Calculated properties

[HSE12s] ReSeS (rhenium sulfide selenide) in P2/m: calculated electronic band gap = 0.00 eV [expt.: ReSeS (alloy, P-1): optical gap 1.39 eV (exciton peak in optical absorption)]